{"formula": "γ-indium(III) sulfide", "experimental value": "In2S3 (γ, P-3m1): optical gap = 1.88 eV (300 K, As-doped, absorption)", "xc": "GW (G0W0 from PBE)", "calculated band gap [eV]": 1.14}
{"formula": "orthorhombic ordered Mg0.5Zn0.5O", "sg": "Pmn21, no. 31", "case": "-0.8% [001] uniaxial strain", "experimental value": "Mg0.5Zn0.5O (alloy): band gap = 4.5 eV (film, metastable solid solution)", "xc": "r²SCAN+rVV10", "calculated band gap [eV]": 2.20}
{"formula": "InAlBi2", "sg": "P-4m2", "case": "+0.8% biaxial strain in the (001) plane", "xc": "DFT (LDA)", "calculated band gap [eV]": 0.00}
{"formula": "orthorhombic AlIn4N4As", "sg": "Imm2, no. 44", "xc": "rSCAN", "calculated band gap [eV]": 0.00}
{"formula": "trigonal MoWSe2Te2", "sg": "P3m1, no. 156", "case": "-0.75% [11-20] uniaxial strain", "xc": "DFT (r2SCAN)", "calculated band gap [eV]": 0.64}
{"formula": "ZnTe", "sg": "F-43m", "case": "+3.6% biaxial strain in the (001) plane, other dimensions held", "experimental value": "unstrained ZnTe (F-43m): band gap = 2.26 eV", "xc": "DFT (LDA)", "calculated band gap [eV]": 0.90}
{"formula": "orthorhombic ordered Mo0.75W0.25S2", "sg": "Pmm2, no. 25", "case": "(010) in-plane biaxial strain of +0.8%", "xc": "HSE06@PBE", "calculated band gap [eV]": 1.24}
{"formula": "trigonal ordered K0.5Na0.5Cl", "sg": "P-3m1, no. 164", "xc": "PBE0", "calculated band gap [eV]": 7.00}
{"formula": "tetragonal bismuth niobate (BiNbO4)", "sg": "P-4m2, no. 115", "experimental value": "BiNbO4 (phase not stated): band gap = 3.5 eV", "xc": "DFT-PBEsol", "calculated band gap [eV]": 0.50}
{"formula": "kyawthuite (bismuth antimonate)", "case": "strained +1.2% in shear between [010] and [001]", "xc": "DFT-PBEsol", "calculated band gap [eV]": 2.69}
{"formula": "tetragonal ordered Sn0.5Si0.5O2", "sg": "I-4, no. 82", "xc": "DFT-PBE", "calculated band gap [eV]": 3.17}
{"formula": "Cd3ZnI8", "case": "sheet", "xc": "HSE06@PBE", "calculated band gap [eV]": 3.19}